We ran r2SCAN meta-GGA on Sc2Re (space group P-3m1) and found that its mean atomic volume is 21.1 Å³/atom.
We ran r2SCAN meta-GGA on Nb4Rh3B6 (space group Cc) and found that its formation energy per atom is -0.65 eV atom⁻¹.
When tetragonal MgCo (space group P4/mmm) is calculated with r2SCAN meta-GGA, the formation energy per atom is 0.09 eV atom⁻¹.
When tetragonal Hg3BeS4 (space group P4_2/mcm) is calculated with r2SCAN+rVV10, the mean atomic volume is 27.3 Å³/atom.
When NaReSiO6 (space group R-3) is calculated with r2SCAN meta-GGA, the mean atomic volume is 15.9 Å³/atom.
When orthorhombic Rb2CoO3 (space group Cmce) is calculated with r2SCAN meta-GGA, the bulk elastic modulus is 37 GPa.
We ran r2SCAN meta-GGA on orthorhombic Y2ScN3 (space group Pnma) and found that its formation energy per atom is -1.83 eV atom⁻¹.
We ran r2SCAN+U+rVV10 on rhombohedral Cr7SbO12 (space group R-3) and found that its net spin moment is 0.00 Bohr magnetons per atom.
We ran the learned potential PET-OMATPES, at its own relaxed structure and not DFT's on Ba2NiAs2 (space group Pnma) and found that its V0 (MLIP-relaxed structure) is 30.32 Å³/atom, its formation energy from a machine learning potential at its own optimized geometries is -0.848 eV atom⁻¹ and its energy relative to competing phases from a machine-learning potential at its own optimized geometries is 265 meV atom⁻¹.
We ran r2SCAN+rVV10 on triclinic Ti2CN4 (space group P1) and found that its mean atomic volume is 12.4 Å³/atom.
When monoclinic Ba3YInSb4 (space group P2_1/c) (spin-unpolarized) is calculated with r2SCAN meta-GGA, the computed band gap is 0.95 eV.
We ran HSE06 hybrid DFT on orthorhombic NbVO5 (space group Pmn2_1) and found that its computed min. direct gap is 3.58 eV.
We ran r2SCAN+rVV10 on monoclinic Al2HfSe5 (space group P2_1/m) and found that its mean atomic volume is 25.2 Å³/atom.
When monoclinic Ta2S5 (space group Pm) is calculated with r2SCAN+rVV10, the formation energy per atom is -1.05 eV atom⁻¹.
When CdCl2-type NiCl2 is calculated with r2SCAN+U+rVV10, the mean atomic volume is 19.9 Å³/atom. Experimentally, NiCl2 (R-3m) has a volume of 20.31 Å³/atom (diffraction).
When a (01-18)-oriented rhombohedral KLaVWO6 surface (space group R-3) is calculated with r2SCAN meta-GGA, the surface energy is 1.32 J/m^2.
We ran r2SCAN meta-GGA on tetragonal MgMoO (space group P4/nmm) (remark: the magnetic order is undecided) and found that its maximum local magnetic moment is 0.19 Bohr magnetons, its magnetization is 0.02 T, its unsigned degree of spin polarisation at EF is 6 % and its energy of the lowest non-ferromagnetic order relative to the ferromagnetic state is 0.0 meV per magnetic atom.
We ran r2SCAN meta-GGA on a (01-12)-oriented trigonal LaCuS2 surface (space group P3m1) and found that its surface energy is 0.40 J/m^2.
We ran r2SCAN meta-GGA on TcMn2B (space group I-4) and found that its net spin moment is 0.01 Bohr magnetons per atom.
We ran r2SCAN+rVV10 on BeGaSiP3 (space group I-42d) and found that its density is 3.12 g/cc, its E_hull (compound itself excluded from the hull) is 16 meV atom⁻¹ and its energy of cohesion is 4.19 eV atom⁻¹.
We ran r2SCAN+rVV10 on trigonal Co2PdBi (space group P3) (remark: the magnetic order is undecided) and found that its maximum local magnetic moment is 2.13 Bohr magnetons, its magnetization is 0.64 T, its unsigned degree of spin polarisation at EF is 43 % and its energy of the lowest non-ferromagnetic order relative to the ferromagnetic state is 0.0 meV per magnetic atom.
We ran r2SCAN meta-GGA on a (101)-oriented orthorhombic MnRhSi surface (space group Pnma) and found that its work function φ is 4.33 eV.
We ran r2SCAN+rVV10 on monoclinic Sb4As2Te3 (space group Cm) (spin-unpolarized) and found that its mean atomic volume is 29.6 Å³/atom.
We ran r2SCAN meta-GGA on monoclinic MnV11N6 (space group Cm) (remark: the magnetic order is undecided) and found that its net spin moment is 0.13 Bohr magnetons per atom.
When trigonal Ac2O2Se (space group P-3m1) is calculated with r2SCAN+rVV10, the density is 8.20 g/cc, the E_hull (compound itself excluded from the hull) is 14 meV atom⁻¹ and the energy of cohesion is 6.61 eV atom⁻¹.
We ran r2SCAN+U on rhombohedral NiCoO3 (space group R3) and found that its bulk elastic modulus is 219 GPa.
We ran r2SCAN meta-GGA on triclinic NaV3S6 (space group P-1) and found that its net spin moment is 0.00 Bohr magnetons per atom.
When hexagonal BaCoN (space group P6_3/mmc) is calculated with r2SCAN meta-GGA (remark: the magnetic order is undecided), the net spin moment is 0.67 Bohr magnetons per atom.
When tetragonal Co2RhSi (space group P4_2/mnm) is calculated with r2SCAN meta-GGA, the net spin moment is 0.00 Bohr magnetons per atom.
When perovskite CaTcO3 (transition: Néel) is calculated with HSE06 fit to orders, Monte Carlo, the T_N (HSE06, fit to magnetic configurations) is 511 K. When it is measured, the Néel temperature is 800 K (roughly, by neutron diffraction).
When MoTcBr7 (space group P-1) is calculated with r2SCAN+rVV10, the formation energy per atom is -0.65 eV atom⁻¹.
When tetragonal ScHfPt6 (space group P4/mmm) is calculated with r2SCAN meta-GGA, the bulk elastic modulus is 234 GPa.